Computed values

When YGaN$_{2}$ (P3m1) is calculated with DFT-r2SCAN, the theoretical direct band gap is 1.473 eV. When barium aluminum niobate (Ba$_{2}$AlNbO$_{6}$) (Fm$\bar{3}$m) is calculated with DFT-PBEsol (remark: doubtful), the effective mass of electrons is 0.97 m₀. We ran PET-OMAD-S (machine-learned potential) on MgCdSSe (P3m1) (-2.4% biaxial strain in the (10-10) plane) and found that its V/N is 24.8 A^3/atom. When Cr$_{7}$KO$_{12}$ (R$\bar{3}$) is calculated with PBE+U, the maximum atom-resolved spin moment is 3.040 μ_B. We ran PBE+D3(BJ) on ferruccite (NaBF4) (Cmcm) (remark: doubtful: the cell isn't fully relaxed) and found that its V/N is 12.2 A^3/atom. Measurements on NaBF4 (Cmcm) find a volume of 12.11 Å³/atom (diffraction). When PtTiCa$_{2}$O$_{6}$ (C2/m) (biaxial ε$_{∥}$ = -0.5%, (010) plane) is calculated with DFT-PBEsol, the theoretical band gap is 1.15 eV. We ran DFT-r2SCAN on ordered GaP$_{0.25}$As$_{0.75}$ (Pc) (biaxial ε$_{∥}$ = +2%, (010) plane) and found that its effective mass of electrons is 0.06 m₀. Experimentally, GaP0.25As0.75 (alloy, F-43m) has an electron mass of 0.15 m_e (5.7e+18 carriers per cm³, 300 K, n-type, reflectivity and Faraday rotation). We ran DFT (LDA) on cubic sodium tantalate (Pm$\bar{3}$m) and found that its V/N is 12.1 A^3/atom. In the lab, it shows a volume of 12.15 Å³/atom (diffraction). When niobium nitride (NbN) (I4$_{1}$md) (biaxial ε$_{∥}$ = -0.75%, (001) plane) is calculated with DFT-r2SCAN, the V/N is 10.7 A^3/atom. When unstrained NbN (Fm-3m) is measured, the volume is 10.52 Å³/atom (diffraction). When L12 FePt3 (Pm-3m) is calculated with optB88-vdW (remark: not the ground state), the theoretical band gap is 0.00 eV. We ran DFT-PBEsol on Heusler Co$_{2}$MnSi and found that its lattice parameter a is 5.560 Å, its density ρ is 7.764 g/cm3, its average distance from each atom to its closest neighbor is 2.407 Å, its minimum distance from Mn to its nearest neighbors is 2.407 Å and its maximum distance from Mn to its first-shell neighbors is 2.407 Å. In the lab, it shows a = 5.645 Å. We ran PET-MAD-S 1.6 (machine-learned potential) on GeSi$_{2}$ (Cm) and found that its V/N is 21.0 A^3/atom. We ran DFT-PBEsol on SrHF (F-43m) and found that its static relative permittivity is 8.1. We ran PET-OMat-S (machine-learned potential) on TbCoGa5 (P4/mmm) (+2.4% biaxial strain in the (100) plane) and found that its V/N is 18.1 A^3/atom. We ran DFT-PBE on ZrSiO4 (P2/c) (at 6 GPa) and found that its lattice parameter a is 5.289 Å, its cell parameter along the b axis is 5.368 Å, its unit-cell edge length c is 5.280 Å, its density ρ is 4.566 g/cm3, its average distance from each atom to its closest neighbor is 1.815 Å and its minimum distance from O to its nearest neighbors is 1.769 Å. Experiment gives ZrSiO4 (zircon, I41/amd) at ambient pressure a density of 4.7 g/cm³ (298 K). When epsilon-cobalt monosilicide is calculated with DFT (LDA), the bulk modulus K is 257 GPa. Experiment gives CoSi (P213) a bulk modulus of 207 GPa.